{"formula": "InAl2Sb3", "sg": "P3m1", "case": "neutral antisite In on the Sb sublattice (next to 3 Al and 1 In), 24-atom cell", "xc": "PBEsol", "remark": "doubtful", "calculated widest gap near the Fermi level [eV]": 0.352}
{"formula": "Sn3SiO8", "sg": "C2", "xc": "LAK", "calculated band gap [eV]": 2.78}
{"formula": "TiV3O8", "sg": "Immm", "xc": "r2SCAN", "remark": "doubtful: it includes the strain energy of another functional's geometry", "energy of formation [eV per atom]": -2.77}
{"formula": "TiBr3", "sg": "R-3", "case": "neutral O interstitial, 32-atom cell", "xc": "PBE+D3(BJ)", "density of states within about 0.4 eV of the Fermi level [states/eV per atom]": 0.499, "spin polarisation near the Fermi level [%]": 86.27, "net spin moment of the cell [μB]": 6, "largest spin moment on one atom [μB]": 0.795}
{"formula": "BiSbSe3", "case": "neutral Se monovacancy (next to 2 Bi and 1 Sb) in a sheet, 20-atom cell, from the pure elements", "xc": "LDA", "remark": "doubtful: it includes the strain energy of another functional's geometry", "defect formation energy [eV]": 1.51}
{"formula": "Bi2Te3", "case": "Zn on the Bi site in a sheet, 25% Zn", "xc": "WC", "remark": "doubtful", "work function [eV]": 5.48}
{"formula": "PbCdSSe", "sg": "R3m", "case": "(11-20)-oriented surface, 10.6 Å film", "xc": "r2SCAN", "electron affinity [eV]": 3.50}
{"formula": "AgAl", "sg": "R-3m", "case": "(11-20) surface, 4.4 Å film", "xc": "PBE", "mean distance to the nearest neighbour [Å]": 2.803, "distance between the film's outermost nuclei [Å]": 2.996, "shortest distance between two atoms [Å]": 2.796}
{"formula": "Bi3SbTe6", "sg": "Pm", "case": "ultrathin sheet, 3 layers", "xc": "LDA", "calculated smallest direct gap [eV]": 0.343}
{"formula": "Fe2SeTe", "sg": "P4/nmm", "xc": "PBE+D3(BJ)", "volume [Å³ per atom]": 18.9}
{"formula": "LaCo2GeSi", "sg": "I4mm", "case": "(100)-oriented surface, 8.0 Å film", "xc": "PBE", "surface energy [J/m²]": 1.42}
{"formula": "ScNbC2", "sg": "R-3m", "xc": "AM05", "remark": "doubtful: it includes the strain energy of another functional's geometry", "energy of formation [eV per atom]": -0.71}
{"formula": "MgZnSe2", "sg": "P63mc", "xc": "GLLB-SC", "mean electron mass [electron masses]": 0.16}
{"formula": "Sc3InN4", "sg": "C2/m", "case": "(010)-oriented surface, 6.5 Å film", "xc": "PBE", "calculated smallest direct gap [eV]": 1.039}
{"formula": "In3AlP4", "sg": "I-42m", "expt.": "In3AlP4 (alloy, P63mc): band gap = 2.05 eV (nanostructure, 300 K, cathodoluminescence)", "xc": "r2SCAN+D3(BJ)", "calculated band gap [eV]": 1.75}
{"formula": "HfZrBr7Cl", "sg": "P1", "xc": "rVV10", "remark": "doubtful", "hole mass (harmonic mean over directions) [m_e]": 1.356}
{"formula": "CdSnS2", "sg": "R3m", "case": "ultrathin sheet, 3 layers", "xc": "PBE+D3(BJ)", "cleavage energy [J/m²]": 0.42}
{"formula": "rock-salt PbS", "case": "neutral S monovacancy, 32-atom cell, Pb-rich", "xc": "PBE", "remark": "doubtful: it includes the strain energy of another functional's geometry", "defect formation energy [eV]": 0.88}
{"formula": "ZrP2", "sg": "Pnma", "case": "Hf on the Zr site, 1 in 8", "xc": "PBE", "density of states within about 0.4 eV of the Fermi level [states/eV per atom]": 0.168}
{"formula": "K2TlBi3S6", "sg": "C2/m", "xc": "MACE-MPA-0 (machine-learned potential)", "shear modulus (Hill average) [GPa]": 20.13, "Young's modulus (Hill average) [GPa]": 51.10, "highest zone-centre vibration of the computed cell [cm⁻¹]": 231.3, "energy of mixing from TlBiS2 and KBiS2 in the R-3m structure [meV/atom]": -4.415, "Poisson's ratio (Hill average)": 0.269, "longitudinal speed of sound in a polycrystal [km/s]": 3.421}
{"formula": "VNbO4", "sg": "P21/c", "case": "(010)-oriented surface, 7.1 Å film", "xc": "PBEsol", "density of states within about 0.2 eV of the Fermi level [states/eV per atom]": 0.556, "spin polarisation near the Fermi level [%]": 67.18, "largest spin moment on one atom [μB]": 1.224}
{"formula": "CaMgH4", "sg": "P21/m", "case": "(100) surface, 11.5 Å film", "xc": "PBE", "distance between the film's outermost nuclei [Å]": 12.75, "shortest distance between two atoms [Å]": 1.789}
{"formula": "Ga5P4As", "sg": "Imm2", "case": "(100)-oriented surface, 5.9 Å film", "xc": "PW91", "electron affinity [eV]": 4.90}
{"formula": "HfZrTiN3", "sg": "P3m1", "case": "W substituting for Ti, 1 in 4", "xc": "TPSS", "remark": "doubtful: it includes the strain energy of another functional's geometry", "substitution energy [eV]": 3.41}